First-principles data

1. hexagonal GeSb2Te4 in R-3m, (10-11) surface, 7.5 Å film: GGA-PBE mean distance to the nearest neighbour 2.838 Å, distance between the film's outermost nuclei 8.101 Å, shortest distance between two atoms 2.741 Å
2. ordered Ga0.5Al0.5P0.75As0.25 in #25: GFN1-xTB (tight binding) shear modulus (Hill average) 34.64 GPa, Young's modulus (Hill average) 87.47 GPa
3. BN (boron nitride) in #42, +0.75% biaxial strain in the (010) plane: DFT-LDA theoretical widest gap near the Fermi level 3.179 eV, theoretical gap between filled and empty levels 3.179 eV; vs experiment: unstrained BN (hexagonal layered, P63/mmc): band gap = 6.08 eV (two-photon excitation spectroscopy)
4. ordered AlAs0.25P0.75 in #215: GGA-PBE volume 21.5 Å³/atom
5. BiSbSe3 in #160, free-standing 2D crystal, layer number N = 1: DFT-LDA ionization energy 5.73 eV
6. ordered Mo0.5W0.5O3 in #99: RPBE (remark: doubtful: it relaxed to a cell whose proportions differ from the given one's by over 8%) volume 15.8 Å³/atom
7. As3BiSb4Se6Te6 in #6: PBE+D3(BJ) volume 27.4 Å³/atom
8. B1 silicon carbide, (001) facet, slab thickness = 16.2 Å: PBE+D3 (remark: doubtful: it includes the strain energy of another functional's geometry) surface energy 1.79 J/m2; vs experiment: SiC (hexagonal, P63mc): mean surface energy = 3 J/m²
9. Ca-Mg-Hf compound CaMg4Hf in #187: PW91+SOC density of states within about 0.4 eV of the Fermi level 0.959 states/eV per atom
10. orthorhombic SiS2 in Ibam, O substituting for S, 1 in 24: PBE+D3(BJ) theoretical widest gap near the Fermi level 2.710 eV, theoretical gap between filled and empty levels 2.710 eV
11. ordered H2Mg0.5Zn0.5O2 in #12: MACE-MPA-0+D3(BJ) (machine-learned potential) bulk modulus 71 GPa
12. Al2As3B2Sb in #8: GGA-PBEsol (remark: without LO-TO splitting) highest zone-center phonon frequency 613 cm-1
13. AsGa2N in #156, (11-20) facet, slab thickness = 5.4 Å: r²SCAN electron affinity 4.42 eV
14. strontiofluorite (strontium fluoride), (111) facet, slab thickness = 6.8 Å: PBEsol+D3(BJ) (remark: doubtful: it includes the strain energy of another functional's geometry) surface energy 0.59 J/m2; vs experiment: surface energy = 0.42 J/m² (single crystal, (111) face, cleavage)
15. 3R-MoSSe in #160, free-standing 2D crystal, 2-layer: WC (remark: doubtful) electron affinity 3.82 eV
16. rock salt lithium chloride in #225: HSE06@PBE theoretical band gap 7.57 eV; vs experiment: band gap = 9.4 eV (NaCl structure)
17. ordered Sn0.2Ge0.8 in #12: GGA-PBEsol formation energy 0.03 eV/atom
18. Cu2OSe in #115: rSCAN formation energy -0.36 eV/atom
19. zinc-blende GaAs in F-43m, (110) surface, 18.3 Å film: r²SCAN electron affinity 4.16 eV; vs experiment: electron affinity = 4.07 eV (single crystal, (110) face, photoelectric threshold minus gap)
20. Co-Pt-Ni-Al compound CoPt2NiAl4 in #38, Rh atom occupying a Ni lattice site, at a (001) biaxial strain of +1.5% (ordered structure's axes), site fraction 1/4: GGA-PBE density of states within about 0.4 eV of the Fermi level 0.483 states/eV per atom
21. Au-In compound Au3In in #139, (100) facet, slab thickness = 8.3 Å: PBE+D3(BJ) (remark: doubtful) density of states within about 0.2 eV of the Fermi level 0.329 states/eV per atom
22. Cl2H4MnO2 in #12: GGA-PBEsol (remark: not the ground state) net magnetic moment 0.56 μB/atom
23. ordered ZnS0.4Se0.4Te0.2 in #44: GGA-PBEsol bulk modulus 66 GPa
24. WTiSe2Te2 in P-6m2, I substituting for Te, 1 in 8: PET-MAD-S 1.6 (machine-learned potential) (remark: doubtful: it includes the strain energy of another functional's geometry) substitution energy 0.60 eV